Simulation summary

hexagonal Ba6SrCa2 intermetallic (P-6m2, No. 187) by r²SCAN => V/N 61 Å³ per atom
monoclinic C10H12La2O16 (P21/c, No. 14) by r²SCAN+rVV10 => V/N 10 Å³ per atom
monoclinic Li2Na3O5Sb (C2/m, No. 12) by r²SCAN => V/N 12 Å³ per atom
tetragonal rubidium lithium protactinium sulfide RbLiPa2S5 (I4/mcm, No. 140) by r²SCAN => V/N 23 Å³ per atom
triclinic C17H19NO2 (P-1, No. 2) by r²SCAN+rVV10 => V/N 9 Å³ per atom
orthorhombic Sc4InGa3 intermetallic (Pmm2, No. 25) by r²SCAN => V/N 21 Å³ per atom
tetragonal barium tin chloride Ba3SnCl8 (I4/mmm, No. 139) by r²SCAN+rVV10 => V/N 31 Å³ per atom
TlAgCd2F8 (Pmmm) by r²SCAN => V/N 14 Å³ per atom
tetragonal CeNi2Sn2 intermetallic (I4/mmm, No. 139) by r²SCAN => V/N 20 Å³ per atom; vs lab value: volume = 19.95 Å³/atom (diffraction)
hexagonal yttrium magnesium platinum silicide Y3Mg3PtSi2 (P-62m, No. 189) by r²SCAN => V/N 21 Å³ per atom
hexagonal AsB2InNb4 (P-6m2, No. 187) by r²SCAN => V/N 16 Å³ per atom
TlFe2Cl8 (C2/m) by r²SCAN+U+rVV10 => V/N 28 Å³ per atom
orthorhombic Ta2Nb3Fe intermetallic (Cmmm, No. 65) by r²SCAN => V/N 17 Å³ per atom
cubic BaCaFeO6Sr (F-43m, No. 216) by r²SCAN+U => V/N 14 Å³ per atom
hexagonal magnesium indium phosphide MgIn2P2 (P63/mmc, No. 194) by r²SCAN => V/N 23 Å³ per atom
tetragonal Ga3Bi intermetallic (P4mm, No. 99) by r²SCAN => V/N 23 Å³ per atom
rhombohedral NOZr6 (R-3, No. 148) by r²SCAN => V/N 18 Å³ per atom
monoclinic potassium mercury bromide KHg2Br5 (P21/m, No. 11) by r²SCAN+rVV10 => V/N 33 Å³ per atom
trigonal LaYCo2Ga2 intermetallic (P-3m1, No. 164) by r²SCAN => V/N 20 Å³ per atom
trigonal zirconium niobium gallium carbide Zr3NbGa2C2 (P3m1, No. 156) by r²SCAN => V/N 16 Å³ per atom
tetragonal FrK2Po4Ta (I-42m, No. 121) by r²SCAN+rVV10 => V/N 44 Å³ per atom
Ba2BrF3 (P-3m1) by r²SCAN => V/N 22 Å³ per atom
monoclinic CKO7PTi (P21, No. 4) by r²SCAN => V/N 14 Å³ per atom
rhombohedral Fe3NbO24P6V2 (R3, No. 146) by r²SCAN+U => V/N 12 Å³ per atom